- Chevrel-phase Li₂Mo₃S₄: HSE06 hybrid DFT calculated band gap 2.21 eV
- Ga2SnO4 (space group Ama2): r2SCAN meta-GGA calculated band gap 3.49 eV
- CaNi12Ge3As4 (space group P-6): DFT (PBEsol) calculated band gap 0.00 eV
- K₅TeSe₂ (space group I4/m): r2SCAN meta-GGA calculated band gap 0.40 eV
- Zn₄P₆N₁₂S (space group I4̄3m): r2SCAN meta-GGA calculated band gap 4.79 eV
- RbKBi(BO3)(CO3) (space group R-3m): r2SCAN+rVV10 calculated band gap 3.76 eV
- MgSnN₂ (space group P3m1): HSE06 hybrid DFT calculated band gap 2.52 eV [measured: MgSnN2 (alloy, Fm-3m): band gap 2.3 eV]
- Mg₂Hf₅O₁₂ (space group P1): r2SCAN meta-GGA calculated band gap 4.98 eV
- Ca₃Mg₂As₂Te₂ (space group R3̄m): HSE06 hybrid DFT calculated band gap 2.03 eV
- SnGe₄Si₃ (space group P6₃mc): HSE06 hybrid DFT calculated band gap 0.51 eV
- Zn6As3Br2Cl (space group Pbam): HSE06 hybrid DFT calculated band gap 2.47 eV
- Cs₃Li₂GeAsP₂ (space group C222): HSE06 hybrid DFT calculated band gap 1.18 eV
- Li₂SiTe₂Se (space group Cmc2₁): HSE06 hybrid DFT calculated band gap 2.17 eV
- Ti₂Ta₂AlC₃ (space group P6₃mc): r2SCAN meta-GGA calculated band gap 0.00 eV
- MgSi24As28 (space group C2/m): HSE06 hybrid DFT calculated band gap 0.71 eV
- SrPtO3 (space group Pbca): HSE06 hybrid DFT calculated band gap 3.65 eV
- Mg₂Be₆Te₃Se₅ (space group P1): HSE06 hybrid DFT calculated band gap 3.44 eV
- Cs4Zn5W6O25 (space group R3): HSE06 hybrid DFT calculated band gap 5.17 eV
- CsHf₃ZrN₅ (space group R3m): r2SCAN+rVV10 calculated band gap 0.00 eV
- CdSnO₂(OH)₂ (space group C2/m): HSE06 hybrid DFT calculated band gap 3.54 eV
- In₂MoO₆ (space group P321): HSE06 hybrid DFT calculated band gap 3.39 eV
- W5Ge3 (space group P4/nmm): r2SCAN meta-GGA calculated band gap 0.00 eV
- ZnSiTeO₆ (space group P4₂nm): r2SCAN meta-GGA calculated band gap 2.03 eV
- MgBe₂Zn₂Po₅ (space group C2): r2SCANh calculated band gap 1.61 eV
- SnS (space group P213): HSE06 hybrid DFT calculated band gap 2.11 eV [measured: SnS (orthorhombic, Pnma): band gap 1.08 eV (single crystal, 300 K, indirect, optical absorption)]
- K2C2O4·H2O (space group C2/c): HSE06 hybrid DFT calculated band gap 5.31 eV
- Hf2GeTe2 (space group P63/mmc): HSE06 hybrid DFT calculated band gap 0.00 eV
- Ca₇GeNb₈F₄₈ (space group R3m): HSE06 hybrid DFT calculated band gap 1.83 eV
- AgNpO₄ (space group Cmmm): HSE06 hybrid DFT calculated band gap 1.28 eV
- LiCuAl₂Se₄ (space group Pc): HSE06 hybrid DFT calculated band gap 3.10 eV
- Ba₂BeSiO₂N₂ (space group Cmc2₁): HSE06 hybrid DFT calculated band gap 3.84 eV
- MgGeS₂ (space group R3̄m): DD-RSH-CAM with spin-orbit coupling calculated band gap 1.58 eV